Calculated properties

According to PBE0, cubic SrSnO3 [Pm-3m] has a computed band gap of 3.88 eV. Measurements on SrSnO3 (Pnma) find a band gap of 4.0 eV (approximate value).
According to AM05, SnWTe4 [#187] has a computed band gap of 0.00 eV.
According to HSE06 hybrid DFT, ordered Ge0.125Si0.875 [#160] has a computed band gap of 1.14 eV.
At the DFT-LDA level, ZnSnO2 [#99] shows a computed band gap of 1.36 eV.
At the r2SCAN meta-GGA level, Mg4SeTe3 [P3m1] (-1.5% biaxial strain in the (0001) plane, other dimensions held) shows a computed band gap of 2.79 eV.
At the PBE0@PBE level, HfGeO4 [#7] shows a computed band gap of 6.28 eV.
According to DFT-LDA, Ga3P2As [#156] (keeping the Al3P2As lattice) has a computed band gap of 1.09 eV.
According to SCAN, InGaAl2N4 [#8] (ε_[010] = -1.2%, uniaxial) has a computed band gap of 2.24 eV.
At the PBE+D3(BJ) level, GaAl3O6 [R32] shows a computed band gap of 4.52 eV. Measurements on GaAl3O6 (alloy, R-3c) find a band gap of 7.88 eV (film, XPS energy-loss onset).
At the DFT (PBEsol) level, Ge2SiN4 [P21/m] (-0.8% biaxial strain in the (010) plane) shows a computed band gap of 2.62 eV.
According to r²SCAN0, 1T-HfSe2 [P-3m1] (+1.5% biaxial strain in the (0001) plane, other dimensions held) has a computed band gap of 1.93 eV. Experiment gives unstrained HfSe2 (P-3m1) a band gap of 1.1 eV.
According to DFT (PBEsol), BaSrZr2O6 [#123] has a computed band gap of 3.19 eV.